{"compound": "MgZn₂S₃", "space_group": "P4̄m2, #115", "method": "BEEF-vdW", "calculated smallest valence-to-conduction band gap at the same k-point [eV]": 2.399}
{"compound": "Hf₃Zn₂In", "space_group": "P4/mmm, #123", "method": "GGA-PBEsol", "lowest optical phonon frequency at Γ (imaginary shown as negative) [1/cm]": 63.22}
{"compound": "W₂TiMoTe₈", "space_group": "P6̄m2, #187", "system": "uniaxially strained by +0.75% along [112̄0]", "method": "rVV10", "lowest optical phonon frequency at Γ (imaginary shown as negative) [1/cm]": 13.40}
{"compound": "InAl6Sb3As4", "space_group": "C2/m", "system": "at 2 GPa", "method": "MACE-MPA-0 (machine-learned potential)", "remark": "without LO-TO splitting", "highest optical phonon frequency at Γ [1/cm]": 248}
{"compound": "RuAgBi2O6", "space_group": "R3", "method": "PBEsol+SOC", "electronic DOS in a window of about ±0.2 eV centered on the Fermi energy [states/eV per atom]": 0.507, "highest spin moment of any atom [μB]": 0.287, "maximum on-site orbital magnetic moment (absolute value) [μB]": 0.011}
{"compound": "Cu2HgTiSe4", "space_group": "I-42m", "method": "GGA-PBEsol", "average volume per atom [Å³ per atom]": 22.7}
{"compound": "Mg2LaAs2", "space_group": "P-3m1", "method": "PET-OMat-S (machine-learned potential)", "remark": "without LO-TO splitting", "highest optical phonon frequency at Γ [1/cm]": 265}
{"compound": "V₂PdAsS₄", "space_group": "P3̄m1, #164", "method": "GGA-PBEsol", "lowest optical phonon frequency at Γ (imaginary shown as negative) [1/cm]": 39.23}
{"compound": "Na₅Al₂", "space_group": "R3̄m, #166", "method": "GGA-PBEsol", "average volume per atom [Å³ per atom]": 26.4}
{"compound": "WC-type MoP", "system": "-3% (112̄0) biaxial strain", "method": "r²SCAN", "remark": "without LO-TO splitting", "highest optical phonon frequency at Γ [1/cm]": 437, "expt.": "unstrained MoP (P-6m2): highest zone-centre phonon 409 cm⁻¹ (single crystal, Raman at room temperature)"}
{"compound": "1T-HfS₂", "system": "+0.5% (0001) biaxial strain", "method": "rev-vdW-DF2", "average volume per atom [Å³ per atom]": 22.4}
{"compound": "Cs₂KBr₃", "space_group": "P3̄m1, #164", "method": "G0W0+BSE", "n at 589 nm including e–h interaction": 1.657}
{"compound": "Zr₂SnPtSe₄Te₄", "space_group": "Cm, #8", "method": "LDA", "electronic DOS in a window of about ±0.4 eV centered on the Fermi energy [states/eV per atom]": 0.242}
{"compound": "ZrSSe", "space_group": "P21/m", "system": "+0.75% biaxial strain in the (100) plane", "method": "HSE06+D3", "average volume per atom [Å³ per atom]": 25.0}
{"compound": "PbRuTeO₆", "space_group": "P312, #149", "method": "vdW-DF2", "remark": "without LO-TO splitting", "highest optical phonon frequency at Γ [1/cm]": 591}
{"compound": "VMnAs", "space_group": "P4/nmm, #129", "method": "HSE", "net magnetization [Bohr magnetons per atom]": 0.00}